Calculations on Zr2Co2Ag in Immm, No. 71 (+1.5% biaxial strain in the (001) plane) with TM yield a net spin moment of 0.17 Bohr magnetons per atom. With r2SCAN, we obtain for Rb2Ga2SiGe in P-6m2 (+2% biaxial strain in the (0001) plane) a strain energy per atom of 8.891 meV atom⁻¹ and an average in-plane normal stress (+ tensile, − compressive) of 2.297 GPa. With OFR2, we obtain for PtCoO2 in R-3m, No. 166 a V/N of 10.1 Å³ per atom. Calculations on Y4AsTe3 in Cmmm, No. 65 with LDA yield a D(E) averaged from about 0.2 eV below to about 0.2 eV above E_F of 0.409 states/eV per atom. Calculations on Zn3InAlSe6 in R3, No. 146 with r²SCAN+D4 yield an average high-frequency dielectric constant of 6.187 and a mean long-wavelength refractive index of 2.487. Calculations on Nb3W in Pm-3n with PBEsol+DMFT yield a max. long-lived d moment (PM state) of 0.085 μB, a maximum short-time (τ = 0) d-shell moment of 1.728 μB and a mass enhancement m*/m of 1.072. Calculations on Ag2HgGeSe3Te in Cm (at 2 GPa) with PET-OMAD-S+D3(BJ) (machine-learned potential) yield a lowest q = 0 optical phonon frequency ν_opt (minus sign if imaginary) of 20.32 cm-1. Calculations on SrAl2O4 in P21/m with MS1 yield a V/N of 11.2 Å³ per atom. Experimentally, SrAl2O4 (P21) has a volume of 13.71 Å³/atom (diffraction). Calculations on zircon-type BiVO4 (+4.5% uniaxial strain along [001], other dimensions held) with r²SCAN50 yield a calculated direct band gap of 6.793 eV. Calculations on Na3In2GaO6 in C2/m, No. 12 with LDA yield a calculated E_g of 2.15 eV. With PET-OMAD-S (machine-learned potential), we obtain for La2YInN in P4/mmm, No. 123 a shear modulus (VRH average) of 32.95 GPa, a VRH-averaged elastic modulus E of 85.76 GPa, a frequency of the highest optical mode at Γ in the computed cell of 281.4 cm-1, a Poisson's ratio from the Hill-averaged bulk and shear moduli of 0.301, a longitudinal sound velocity v_l (polycrystalline) of 4.191 km s⁻¹ and a shear sound speed (polycrystalline) of 2.235 km s⁻¹. Calculations on Cu3RhAl4 in Cmmm, No. 65 with PBEsol yield a bulk resistivity at room temperature of 9.7 μΩ·cm.